{"compound": "α-NaMnO2", "space_group": "C2/m", "expt.": "ordered moment = 2.92 μB (for Mn)", "method": "PBE+U", "remark": "not the ground state", "largest on-site spin moment [μ_B]": 3.798}
{"compound": "HfSe3", "system": "sheet", "method": "r²SCAN", "frequency of the lowest Γ-point optical mode (negative values denote imaginary frequencies) [1/cm]": 43.26}
{"compound": "CoCu", "space_group": "#221", "system": "at a pressure of 10 GPa", "method": "EAM (force field)", "relative enthalpy ΔH vs. the Cmmm polymorph [meV atom⁻¹]": 17.57}
{"compound": "B6N5As", "space_group": "#187", "method": "GFN1-xTB (tight binding)", "remark": "doubtful: it relaxed to a cell whose proportions differ from the given one's by over 8%", "volume per atom [Å3/atom]": 10.2}
{"compound": "α-quartz SiO2", "expt.": "electronic permittivity = 2.4 (α-quartz)", "method": "GGA-PBEsol", "frequency of the lowest Γ-point optical mode (negative values denote imaginary frequencies) [1/cm]": 121.6, "mean electronic dielectric constant ε_∞": 2.481}
{"compound": "Zn4Se3S", "space_group": "#221", "method": "GGA-PBE", "Poisson's ratio (Voigt–Reuss–Hill average)": 0.299, "longitudinal sound velocity v_l (polycrystalline) [km/s]": 4.526, "polycrystalline shear wave velocity [km/s]": 2.424, "Θ_D (elastic) [K]": 303.6}
{"compound": "SiC", "space_group": "#187", "system": "ε_biax = +3.6% in the (0001) plane, all other strains zero", "expt.": "unstrained SiC (3-layer polytype, F-43m): highest zone-centre phonon = 795 cm⁻¹ (Raman)", "method": "r2SCAN+rVV10", "remark": "without LO-TO splitting", "highest-frequency Γ mode without LO–TO splitting [1/cm]": 891}
{"compound": "Re4S5Se3", "space_group": "P3m1", "method": "DFT-LDA", "DOS near E_F (about ±0.4 eV) [states/eV per atom]": 0.706}